Compound & Space group & Case & Theory & Volume [Å³/atom] & expt. \\
\hline
ZnSc$_2$Se$_2$Te$_2$ & C2, no. 5 & - & PBE & 32.1 & - \\
CoNiGe2 & Pmn21 & -2% biaxial strain in the (001) plane & LDA & 12.3 & - \\
Cu$_2$SSe & P-6m2, no. 187 & at 4 GPa & r2SCAN & 15.2 & - \\
Ti$_2$CdPb & Pmmm, no. 47 & - & PBE & 19.9 & - \\
AgTa$_2$Sb$_3$ & P-4m2, no. 115 & - & PBE & 21.2 & - \\
Na2CO3 & C2/m & -1% biaxial strain in the (010) plane & PBE & 11.8 & unstrained Na2CO3 (C2/m): volume = 11.56 Å³/atom (295 K, diffraction) \\
IrAl & P63/mmc & - & PBEsol & 15.5 & - \\
Mg$_5$Zn$_2$O$_7$ & R-3m, no. 166 & +4.5% uniaxial strain along [11-20] & rigid-ion Morse (force field) & 9.6 & - \\
FeCoB$_2$ & Pmn2$_1$, no. 31 & +0.75% biaxial strain in the (001) plane & PET-OMat-S (machine-learned potential) & 7.9 & - \\
Zr5Al2C3 & R-3m & - & PET-MAD-S 1.6 (machine-learned potential) & 16.6 & - \\
MgSnO$_2$ & Pmm2, no. 25 & - & SevenNet-l3i5+D3(BJ) (machine-learned potential) & 16.5 & - \\
sudburyite (palladium monoantimonide) & P6$_3$/mmc, no. 194 & - & PBE & 21.1 & volume = 20.10 Å³/atom (diffraction) \\
CSi$_7$ & Amm2, no. 38 & at 1.5 GPa & PBEsol & 17.1 & - \\
CsBaSb$_4$ & Pm, no. 6 & - & PBE & 41.1 & - \\
PbAl2TiO6 & I-42m & at 10 GPa & PBE & 9.9 & - \\
lithium osmate & R-3c, no. 167 & +3% biaxial strain in the (0001) plane & PBEsol & 10.0 & - \\
MgGeSb$_2$ & Pna2$_1$, no. 33 & - & PET-OMat-S (machine-learned potential) & 32.6 & - \\
SrCa3Zn2As4 & Amm2 & - & PET-MAD-S 1.6 (machine-learned potential) & 28.9 & - \\
TiPtSi & F-43m, no. 216 & -1% uniaxial strain along [001] & CHGNet 0.3.0 (machine-learned potential) & 17.0 & - \\
Li4TaCo3O8 & R-3m & - & MACE-MPA-0 (machine-learned potential) & 9.6 & - \\
GeBi$_4$Te$_7$ & P-3m1, no. 164 & at 2 GPa & GFN1-xTB (tight binding) & 28.2 & - \\
NaAg$_4$Sn$_2$ & R-3m, no. 166 & - & PBEsol & 21.4 & - \\
TaWMoP$_3$ & Amm2, no. 38 & -1.2% uniaxial strain along [100] & PBEsol & 14.6 & - \\
MgZn$_2$O$_3$ & P3m1, no. 156 & +0.75% biaxial strain in the (0001) plane & LDA & 11.5 & - \\
Fe$_3$Co$_2$Ni$_7$ & Amm2, no. 38 & -1% uniaxial strain along [001] & MEAM (force field) & 11.2 & - \\
FeB-type hafnium monosilicide & Pnma, no. 62 & - & PET-MAD-S 1.6 (machine-learned potential) & 16.9 & volume = 16.97 Å³/atom (diffraction) \\
MoReS$_2$Se$_2$ & P-6m2, no. 187 & - & PBE+D3(BJ) & 17.9 & - \\
Ba$_3$Hf$_2$SnO$_9$ & P4/mmm, no. 123 & - & vdW-DF2 & 15.6 & - \\
SnSiO$_4$ & P2$_1$/c, no. 14 & -1.2% biaxial strain in the (001) plane & r2SCAN & 9.6 & - \\
Pb4SeSTe2 & P4/mmm & - & r2SCAN & 31.7 & - \\
Sr$_2$TaSnO$_6$ & P4/mmm, no. 123 & at 2.5 GPa & PBE & 13.9 & - \\
ScCN & C2/m, no. 12 & - & PBEsol & 11.3 & - \\